DFT results

calcium carbodiimide (CaCN₂) (No. 166) | HSE06 hybrid DFT | volume per atom 14.6 Å³/atom; vs experiment: volume = 14.54 Å³/atom (diffraction)
LaZnPO (P4/nmm) | r2SCAN+rVV10 | volume per atom 17.9 Å³/atom